Computed values

r2SCAN predicts that T1-pentamolybdenum trisilicide has a net magnetic moment of 0.00 μB/atom.

r2SCAN gives Ga8 Hf2 Ni1 (space group P4/mmm) a density of 9.07 g/cm³, an energy above competing phases of 30 meV/atom, a cohesive energy of 4.01 eV/atom and a states at Fermi level of 0.28 per eV per atom.

r2SCAN gives B1 C5 La1 (space group I-4m2) a net magnetic moment of 0.00 μB/atom.

r2SCAN+rVV10 predicts that Ga2 Hf1 S4 (space group P6_3/mmc) has a computed band gap of 0.84 eV.

PET-MAD corrected by r2SCAN, by heating in classical dynamics gives berlinite (aluminum phosphate) a temperature of its mean structure's first change of symmetry in dynamics under a potential corrected by DFT of 712 K.

r2SCAN+rVV10 predicts that B14 Cl18 Lu6 O21 (space group P1) has a density of 3.42 g/cm³, an energy above competing phases of 42 meV/atom and a cohesive energy of 5.93 eV/atom.

r2SCAN+rVV10 predicts that cobalt oxyhydroxide (space group Pna2_1) (ISPIN = 1) has a density of 5.66 g/cm³ and a cohesive energy of 4.54 eV/atom. Experimentally, CoO(OH) (R-3m) has a density of 4.72 g/cm³.

PBEsol gives Bi1 Ca2 F7 (space group Imm2) (compare: mixture) a band gap in PBEsol of 5.15 eV.

r2SCAN gives Mn2CoCuSb2 (space group P-4m2) a formation energy of -0.17 eV/atom.

PBE predicts that Er1 Ir2 Si1 (space group I4_1/amd) (ISPIN = 1) has a density of 13.47 g/cm³ and a states at Fermi level of 0.38 per eV per atom.

r2SCAN predicts that Al1 Sc2 (space group P6_3/mmc) has a largest atomic moment of 0.32 μB, a magnetisation of 0.14 T and a size of the spin polarisation at Fermi level of 53 %.

r2SCAN predicts that rubidium ferrite (space group P6_3/mmc) has a density of 3.73 g/cm³, an energy above competing phases of 15 meV/atom and a cohesive energy of 4.54 eV/atom.

r2SCAN gives Al1 Rh2 Sc1 (space group Fm-3m) a volume of 14.8 Å³/atom.

r2SCAN+U+rVV10 gives Cs3HgMn2Cl9 (space group R-3m) a largest atomic moment of 4.47 μB, a magnetisation of 0.00 T and a lead of parallel spins over the best other order of -20 meV per magnetic atom.

PBE+U predicts that alpha-Sr2CrO4 (remark: without LO-TO splitting) has a highest zone-center phonon frequency of 738 cm-1.

r2SCAN gives Be2 Ni2 Th1 (space group I4/mmm) a density of 8.75 g/cm³, a cohesive energy of 4.88 eV/atom and a states at Fermi level of 0.553 per eV per atom.

r2SCANh gives Hf1 Mn1 O3 (space group R3c) a band gap by r2SCANh of 4.23 eV and an excess of the least direct gap over the band gap by r2SCANh of 0.02 eV.

r2SCAN+D4 gives O3 S3 Ti1 Zr2 (space group P31m) a formation energy of -2.50 eV/atom.

r2SCAN+U fit to orders predicts that Co1 Cr1 F6 K1 (space group F-43m) (transition: Curie) has a Curie-Weiss temperature by the fit to orders of 107 K, a magnon bandwidth by the fit to orders of 38 meV and a spin-wave stiffness by the fit to orders of 44 meV Å².

r2SCAN predicts that Co1 H1 V1 (space group Pmma) has a density of 7.17 g/cm³, an energy above competing phases of 58 meV/atom, a cohesive energy of 4.05 eV/atom and a states at Fermi level of 0.51 per eV per atom.

r2SCAN gives Br3 Ga1 Si1 (space group P2_1/m) a density of 3.52 g/cm³, an energy above competing phases of 50 meV/atom and a cohesive energy of 3.00 eV/atom.

r2SCAN+rVV10 gives NaCu2NbS4 (space group Ama2) a volume of 22.4 Å³/atom. When it is measured, the volume is 23.76 Å³/atom (293 K, diffraction).

r2SCAN gives B4 Cr1 Y1 (space group Cmmm) a computed band gap of 0.00 eV. As measured, B4 Cr1 Y1 (phase not stated) has a band gap of 0.17 eV (300 to 1100 K, from exp(Eg/2kT) fit, resistivity vs temperature).

r2SCAN predicts that C1 Ge2 Ni6 (space group P-62m) has a volume of 10.5 Å³/atom.